[HSE06@PBE] moly disulfide, two-dimensional crystal, +1.2% biaxial strain in its plane: calculated smallest direct gap = 2.162 eV
[PBE] GeSi5N8 (Pm), +2.25% biaxial strain in the (001) plane: calculated smallest direct gap = 3.998 eV
[vdW-DF-C09] BiSbTe3 (R3m) (remark: doubtful: the gap is so narrow that the bands may be crossed or inverted): calculated smallest direct gap = 0.122 eV
[PBE+D3(BJ)] silicon(IV) oxide (P3_221), at 9 GPa: calculated smallest direct gap = 6.426 eV [experimental value: SiO2 (P42/mnm) at ambient pressure: optical gap = 8.75 eV (single crystal, 290 K, optical absorption threshold)]
[HSE06] ordered Ge0.5Si0.5O2 (C222_1): calculated smallest direct gap = 5.957 eV
[HSE06] Nb2VTaO10 (Cm): calculated smallest direct gap = 2.270 eV
[GW (G0W0 from PBE)] vacancy-ordered double perovskite rubidium hexabromostannate(IV) (Fm-3m): calculated smallest direct gap = 3.292 eV
[PBE] GeSnO4 (P-3m1), at 2 GPa: calculated smallest direct gap = 1.474 eV
[PBE] Li2SbNbO6 (R3): calculated smallest direct gap = 3.040 eV
[HSE06@PBE] WInAl5O12 (P1), +1% biaxial strain in the (001) plane: calculated smallest direct gap = 4.873 eV
[HSE06@PBE] SnPbSSe, sheet, +2.25% biaxial strain in its plane: calculated smallest direct gap = 1.258 eV
[HSE06@PBE] Na5H7Se4O18 (P-1): calculated smallest direct gap = 5.649 eV
[HSEsol] K3Cl2I (P-6m2), at 6 GPa: calculated smallest direct gap = 4.467 eV
[PBEsol] B1 silver monobromide, at 6 GPa: calculated smallest direct gap = 3.196 eV [experimental value: AgBr (phase not stated) at ambient pressure: smallest direct gap = 4.44 eV (4.2 K, exciton peak plus binding energy, optical absorption)]
[r²SCAN] cubic perovskite barium metatitanate, +1.6% biaxial strain in the (001) plane: calculated smallest direct gap = 2.293 eV [experimental value: unstrained BaTiO3 (Pm-3m): band gap = 3.41 eV (thermal gap from high-temperature equilibrium conductivity (above 600 C), conductivity minimum vs PO2)]
[HSE06@PBE] CdGeSi2O7 (C2): calculated smallest direct gap = 5.088 eV